Zr2SiN4 (Fd-3m) by r²SCAN -> volume 11.8 Å³/atom
Zr2N (No. 141) by GGA-PBEsol -> volume 16.0 Å³/atom
MoNi4Cu2Bi (I-4m2) by r²SCAN -> volume 14.2 Å³/atom
Na2HgSe2 (No. 12) by r2SCAN+rVV10 -> volume 26.3 Å³/atom
CaTiO3 (calcium titanate) (No. 161) by r²SCAN -> volume 11.3 Å³/atom; vs experimental value: CaTiO3 (Pnma): volume = 11.18 Å³/atom (diffraction)
Ga3Te2Se (No. 8) by rev-vdW-DF2 -> volume 28.9 Å³/atom
RaSiN2 (No. 122) by r2SCAN+D4 -> volume 15.0 Å³/atom
Ta3C2As2 (No. 166) by r²SCAN -> volume 14.4 Å³/atom